Computed values

r2SCAN+rVV10 predicts that a PbSeO$_4$(001) slab in No. 14 (10.5 Å thick film) has a calculated bandgap energy of 4.08 eV. In the lab, bulk PbSeO4 (P21/c) shows a band gap of 4.3 eV (powder, diffuse reflectance). hybrid DFT (HSE06) predicts that an Ir dopant on a Pt site (Ir$_{Pt}$) in Pt$_3$RhCa$_2$ in No. 166 (1 out of 12) has a density of states within about 0.4 eV of the Fermi energy of 0.346 states/eV per atom. DFT-PBEsol gives a film with its surfaces parallel to the (0001) planes of Nb$_5$Ta$_2$ (thickness ≈ 13 Å, indexed as {111} in the underlying cubic cell) a unit-cell parameter a of 4.629 Å, a mean nearest-neighbor separation of 2.715 Å and a distance between the outermost atomic planes of 11.60 Å. hybrid DFT (HSE06) predicts that a neutral O-site vacancy (V$_{O}$) (next to 2 Ge) in melilite-type CoSr$_2$Ge$_2$O$_7$ (supercell of 48 atoms) has an average outward relaxation of the first-neighbor shell around the defect of -0.324 Å and a maximum host-atom displacement of 0.367 Å. DFT-PBEsol gives a neutral Te vacancy (site 4 of 5) in La4BiTe7 in P-4m2 (24-atom cell, from the pure elements) a ΔE$_f$ of 3.34 eV. DFT-PBEsol predicts that an In$_2$Ba$_3$As$_4$(110) slab in No. 12 (12.5 Å thick film) has an ionisation energy of 3.64 eV. hybrid DFT (HSE06) predicts that Al substituting for In in wurtzite InAs in P63mc (12.5% Al) has a calculated largest energy gap near the Fermi level of 0.663 eV and a calculated ε(lowest unoccupied) − ε(highest occupied) of 0.663 eV. Measurements on InAs (wurtzite, P63mc) find a band gap of 0.48 eV (nanostructure, 10 K, polarized photocurrent spectroscopy). hybrid DFT (HSE06) predicts that the (11-20) surface of TiPd4Al3 in R-3m (8.7 Å film) (remark: doubtful: it includes the strain energy of another functional's geometry) has an E$_{surf}$ of 1.42 J m-2. HSE06@PBE predicts that the (101) surface of Ge2Si in I41/amd (3.9 Å film, hydrogen-capped) has a calculated E$_g$ (direct) of 2.903 eV. DFT (r2SCAN) predicts that an As dopant on a P site (As$_{P}$) in ScBa$_2$P$_2$ in No. 15 (1 out of 12) has a density of states within about 0.4 eV of the Fermi energy of 0.596 states/eV per atom. DFT (LDA) predicts that a Cs$_3$BAs$_2$(110) slab in No. 15 (6.7 Å thick film) has an ionisation energy of 2.41 eV. DFT-PBEsol gives a neutral Ir-site vacancy (V$_{Ir}$) (14-fold site) in In$_4$RhIr$_3$ in No. 139 (32-atom cell, μ$_i$ = μ$_i$(pure element)) a ΔE$_f$ of -0.26 eV. DFT-PBEsol gives the (11-20) surface of La4N2O in R-3m (9.1 Å film) a density of states within about 0.2 eV of the Fermi energy of 0.606 states/eV per atom. DFT (r2SCAN) predicts that a Ge dopant on an Al site (Ge$_{Al}$) (next to 6 Al, 1 Co, 1 Cu and 4 W) in Al$_{10}$CuCoW$_4$ in No. 47 (5% Ge-doped) has a density of states within about 0.4 eV of the Fermi energy of 0.242 states/eV per atom, a spin polarization P close to the Fermi level of -32.60 %, a total spin moment per cell of 3.539 μ_B and a largest local magnetic moment (spin contribution) of 1.675 μ_B. DFT-PBEsol predicts that K$_4$TlCs$_3$S$_4$ in No. 6 has an atomic volume of 32.9 Å^3/atom. DFT (r2SCAN) gives a neutral Na-site vacancy (V$_{Na}$) (site 1 of 2) in Pd$_3$NaSi$_2$ in No. 44 (36-atom cell, μ$_i$ = μ$_i$(pure element)) a ΔE$_f$ of 1.72 eV.